| Formula | Symmetry | measured | Functional | Remark | Result |
|---|---|---|---|---|---|
| orthorhombic Cs2AgF4 | Cmce | - | HSE06+D3 | - | cell parameter a 14.102 Å; b-axis length 6.451 Å; unit cell dimension c 6.451 Å |
| hexagonal P4O10 | R3c | a = 10.31, c = 13.3 Å (metastable rhombohedral, hexagonal axes) | r²SCAN+rVV10 | - | cell parameter a 9.924 Å; unit cell dimension c 13.397 Å |
| CrF3 | R-3c | a = 4.989, c = 13.219 Å (VF3 type) | HSE06+D3 | D3 may have made this false | cell parameter a 4.985 Å; unit cell dimension c 13.233 Å |
| half-Heusler LiCdP | F-43m | a = 6.087 Å (MgAgAs type) | BEEF-vdW | - | cell parameter a 6.155 Å |
| C15 LuRh2 | Fd-3m | a = 7.355 Å (diffraction) | PBE+D3 | - | cell parameter a 7.396 Å |
| tetragonal lead titanium oxide | P4mm | a = 3.904, c = 4.151 Å (tetragonal) | vdW-DF2 | it relaxed far from the starting structure | cell parameter a 3.888 Å; unit cell dimension c 4.919 Å |
| K2FeGe3Se8 | P21 | - | r2SCAN | - | cell parameter a 7.475 Å; b-axis length 12.629 Å; unit cell dimension c 17.711 Å; angle between the a and c axes 97.24 degrees |
| BaMn2P2 | I4/mmm | a = 4.037, c = 13.061 Å (diffraction) | rVV10 | - | cell parameter a 3.815 Å; unit cell dimension c 12.950 Å |
| rhombohedral Na3Sn2ClF6 | R-3c | a = 5.741, c = 43.503 Å (296 K, X-ray diffraction) | PBE0 | - | cell parameter a 5.776 Å; unit cell dimension c 44.043 Å |
| cubic vacancy-ordered double perovskite rubidium hexaiodotellurate(IV) | - | - | PBE+D3 | - | cell parameter a 11.572 Å |
| perovskite YFO | - | a = 5.591, b = 7.604, c = 5.282 Å (powder XRD, on the paper's own axes) | r²SCAN+D3 | - | cell parameter a 5.590 Å; b-axis length 7.577 Å; unit cell dimension c 5.254 Å |
| β-tripotassium hexafluoroaluminate | - | - | HSE06 | - | cell parameter a 13.400 Å; unit cell dimension c 8.635 Å |
| orthorhombic Fe4O5 | Cmcm | a = 2.891, b = 9.802, c = 12.58 Å (orthorhombic, N=3 member, X-ray diffraction, on the paper's own axes) | HSEsol | - | cell parameter a 2.831 Å; b-axis length 9.766 Å; unit cell dimension c 12.462 Å |
| calcite-type GaBO3 | R-3c | a = 4.571, c = 14.192 Å (single crystal, 293 K, single-crystal X-ray diffraction) | r2SCAN | - | cell parameter a 4.576 Å; unit cell dimension c 14.205 Å |
| CaIrO3 | Cmcm | a = 3.147, b = 9.866, c = 7.302 Å (diffraction, on the paper's own axes) | vdW-DF-cx | - | cell parameter a 3.176 Å; b-axis length 9.690 Å; unit cell dimension c 7.273 Å |
| C15 GdFe2 | Fd-3m | a = 7.4 Å (C15 Laves (MgCu2 type)) | LDA | - | cell parameter a 7.006 Å |
| cubic perovskite barium metastannate | - | a = 4.101 Å (cubic perovskite, powder, X-ray diffraction) | LAK | - | cell parameter a 4.171 Å |
| rhombohedral CoCO3 (cobaltous carbonate) | R-3c | a = 4.68 Å (cobaltocalcite) | BLYP | - | cell parameter a 4.737 Å; unit cell dimension c 15.295 Å |
| rock salt yttrium monoantimonide | Fm-3m | a = 6.165 Å (diffraction) | rVV10 | - | cell parameter a 6.246 Å |
| tetragonal bismuthyl bromide | - | a = 3.929, c = 8.115 Å (powder XRD) | r²SCANh | - | cell parameter a 3.914 Å; unit cell dimension c 8.533 Å |
| hexagonal Ba4Ge3S9Cl2 | P63 | a = 9.82, c = 12.054 Å (hexagonal) | rVV10 | - | cell parameter a 9.865 Å; unit cell dimension c 12.107 Å |
| monoclinic Li2In2GeSe6 | Cc | a = 12.723, b = 7.453, c = 12.67 Å (single crystal, 296 K, single-crystal diffraction, on the paper's own axes) | r2SCAN | - | cell parameter a 12.859 Å; b-axis length 7.535 Å; unit cell dimension c 12.788 Å; angle between the a and c axes 109.78 degrees |
| RbC8 | Fddd | a = 4.95, c = 22.78 Å (on the paper's own axes) | PBE0 | - | cell parameter a 4.946 Å; b-axis length 8.568 Å; unit cell dimension c 22.438 Å |
| monoclinic TiCl4 (titanic chloride) | P21/c | - | optB88-vdW | - | cell parameter a 9.583 Å; b-axis length 6.423 Å; unit cell dimension c 9.596 Å; angle between the a and c axes 102.07 degrees |